Simulation summary

rock-salt lithium bromide was studied in r2SCAN, where its melting point equals 711.0 K. Experimentally, it has a melting point of 823 K.
B2 YZn (space group Pm3̄m) was studied in PBEsol, where its melting point equals 1316 K, its Poisson's ratio (Hill) equals 0.277, its longitudinal wave velocity of the polycrystalline aggregate equals 4.360 km s⁻¹, its polycrystalline shear wave velocity equals 2.420 km s⁻¹ and its Debye characteristic temperature from elastic data equals 287.3 K. In experiments on it, the melting point is 1378 K and the Debye temperature is 306.8 K (single crystal, from elastic constants, single-crystal elastic constants).